Calculated properties

Formula	Symmetry	Case	Method	V/N [Å3/atom]	experiment
NbV5Ge2C	Amm2	-	r²SCAN	13	-
hexagonal Se2 Sn1 Ta1	P63/mmc, hexagonal	-	r²SCAN	24	-
tetragonal As2 Pd1 Rh1 Sr1	I-4m2, tetragonal	-	r²SCAN	20	-
rhombohedral P1 S3 Tl1 Zn3	R3m, rhombohedral	-	r2SCAN+rVV10	21	-
hexagonal B1 Li1 O3 Zn1	P-6, hexagonal	-	r²SCAN	9	-
tetragonal Ba1 La2 Se4	I-42d, tetragonal	-	r2SCAN+rVV10	28	-
Cs2CuO3	C2/m	-	r²SCAN	24	-
orthorhombic Al2 Lu1 Pt1	Cmcm, orthorhombic	-	PBE	18	-
orthorhombic Ag1 Cs1 Se3 Zr1	Cmcm, orthorhombic	-	PBE	29	-
monoclinic Fe1 Mg1 O2	C2/m, monoclinic	-	r2SCAN+U	10	-
hexagonal P3 Pr1 Zn3	P63/mmc, hexagonal	-	PBE	21	volume 20.11 Å³/atom (diffraction)
orthorhombic Co2 Ta1 Te2	Pnma, orthorhombic	-	r2SCAN+rVV10	20	-
triclinic Hg3 S3 Se1	P-1, triclinic	-	r2SCAN+rVV10	25	-
orthorhombic B6 Ni1 Sc1 V1	Pmma, orthorhombic	-	r²SCAN	8	-
cubic Fe7 Zn1	Im-3m, cubic	-	r²SCAN	12	-
hexagonal Au1 Na1 Te1	P63/mmc, hexagonal	spin-restricted	r2SCAN+rVV10	26	Au1 Na1 Te1 (P63/mmc): volume 25.54 Å³/atom (diffraction)
monoclinic Cl4 Mn1 Na1	P21/c, monoclinic	-	r2SCAN+U	24	-
trigonal B1 Rh3 Sc1	P3m1, trigonal	spin-restricted	r²SCAN	14	B1 Rh3 Sc1 (Pm-3m): volume 13.56 Å³/atom (diffraction)
cubic Au1 N2 Ni6 Zn1	Fm-3m, cubic	-	r²SCAN	11	-
Gd2Zr2N3	C2/m	-	r²SCAN	16	-
Co2Sc3F15	P2/m	-	r2SCAN+U	16	-
Tb2O2Te	I4/mmm	-	r2SCAN+rVV10	19	volume 19.32 Å³/atom (diffraction)
GdCu5	P6/mmm	-	r²SCAN	15	volume 14.93 Å³/atom (diffraction)
orthorhombic Ga1 H4 Li1	C2221, orthorhombic	-	r²SCAN	13	-